Formula	Space group	Case	Method	Remark	Result	experiment
Ni2CuIn3	Cmmm	-	HISS	-	calculated band gap 0.00 eV	-
GaAl4N5	I4/m	at 8 GPa	r²SCAN+D4	-	atomic volume 8.2 Å3/atom	-
PbMgSSe	P$\bar{4}$m2	-	AM05	-	harmonic mean of the directional hole effective masses 0.522 m_e	-
Li$_{3}$TaO$_{4}$ (trilithium tantalate)	I$\bar{4}$2m	on the lattice of Li3VO4	PET-OMat-S (machine-learned potential)	-	lowest zone-center optical phonon frequency (negative if imaginary) 240.3 1/cm	-
antifluorite sodium monosulfide	-	-	DFT (r2SCAN)	-	atomic volume 22.8 Å3/atom	volume = 23.39 Å³/atom (diffraction)
CdZnSSe	P3m1	-	PET-MAD-S 1.6 (machine-learned potential)	-	atomic volume 24.0 Å3/atom	-
Cu2ZrAs2	P-3m1	-	SOGGA11	without LO-TO splitting	ω$_{max}$(Γ) 226 1/cm	-
MnCo$_{2}$Sn$_{3}$	Cmmm	-	HSEsol	doubtful: it relaxed to a cell whose proportions differ from the given one's by over 8%	lowest zone-center optical phonon frequency (negative if imaginary) 72.98 1/cm	-
RbKZnSn	P2$_{1}$/m	-	DFT-PBEsol	without LO-TO splitting	ω$_{max}$(Γ) 235 1/cm	-
KLi$_{2}$Bi	R$\bar{3}$m	-	PET-OMAD-S+D3(BJ) (machine-learned potential)	-	bulk modulus B 17 GPa	-
Ni$_{2}$PdCu$_{3}$P$_{6}$	R$\bar{3}$	-	DFT (r2SCAN)	-	calculated density 5.965 g cm⁻³; average distance from each atom to its closest neighbor 2.341 Å; a-axis lattice constant 6.237 Å; c-axis length 14.88 Å; average bond length from Ni to its 8 closest atoms 2.339 Å; average bond length from Pd to its 8 closest atoms 2.462 Å	-
Al$_{5}$Ge$_{3}$	P1	-	MACE-MPA-0 (machine-learned potential)	-	atomic volume 20.9 Å3/atom	-
Ga$_{2}$Al$_{3}$P$_{3}$N$_{2}$	R3m	-	DFT-PBEsol	-	atomic volume 16.3 Å3/atom	-
MgSn$_{2}$O$_{5}$	Cmcm	-	B3LYP	-	calculated band gap 3.90 eV	-
AlGa$_{2}$As$_{2}$Sb	P3m1	-	DFT (LDA)	-	atomic volume 24.5 Å3/atom	-
Rh$_{2}$Bi$_{2}$SeS	P2$_{1}$	-	r²SCAN+SOC	doubtful	m$_{e}$* 0.45 m_e	-